Simulation summary

K2ZrCl2I4 (space group C2/m) / PET-OMat-S+D3(BJ) (machine-learned potential) / formation energy: -1.7 eV per atom
CrNi (space group P4/mmm) / DFT-PBEsol / formation energy: 0.0 eV per atom
CaMg2Zn3 (space group P4/mmm) / optPBE-vdW / bulk modulus: 42 GPa
InGaN2 (space group P-4m2), -1% (100) biaxial strain / DFT-PBEsol / calculated smallest direct gap: 0.331 eV [measured: In0.5Ga0.5N (alloy, wurtzite, P63mc): band gap 1.75 eV (film, 295 K, optical absorption)]
AuIn (space group P63/mmc) / DFT (LDA) / formation energy: -0.3 eV per atom [measured: AuIn (phase not stated): formation enthalpy -10.8 kcal/mol, or -0.234 eV/atom (298.15 K)]
Ru3Cu2Ag (space group P3m1), fixed Ru3Ir2Ag cell / r2SCAN+rVV10 / net magnetic moment: 0.2 μB per atom
CsRbLi2BrCl3 (space group Cm) / rSCAN / mean electron effective mass: 0.44 electron masses
BaSrAuBi (space group F-43m) / PBEsol+D3(BJ) (remark: doubtful: the gap is so narrow that the bands may be inverted) / hole mass (harmonic mean over directions): 0.147 m_e
AlBNP (space group P3m1) / vdW-DF3-opt2 / volume: 12 Å³ per atom
La2RuPd (space group P4/mmm) / DFT-HSE06 / density of states within about 0.2 eV of the Fermi level: 0.253 states/eV per atom
NaCl-type InTe, +2.4% (111) biaxial strain / TM (remark: doubtful) / energy relative to the unstrained cell: 4.974 meV/atom
MgCd2HgS4 (space group Pm), uniaxial [001] strain of -1.2% / DD-RSH-CAM / calculated band gap: 2.7 eV
Mg2Cd3SeS4 (space group Cm) / DFT-PBEsol / longitudinal speed of sound in a polycrystal: 4.465 km/s / transverse speed of sound in a polycrystal: 2.063 km/s / elastic Debye temperature: 238.3 K
Mg6In2N (space group Fm-3m) / DFT-r2SCAN / volume: 19 Å³ per atom
antiperovskite La3InN / HISS / density of states within about 0.4 eV of the Fermi level: 0.359 states/eV per atom / highest zone-centre vibration of the computed cell: 345.4 cm⁻¹
Sr2CaAl3 (space group P4/mmm) / DFT-PBEsol / volume: 28 Å³ per atom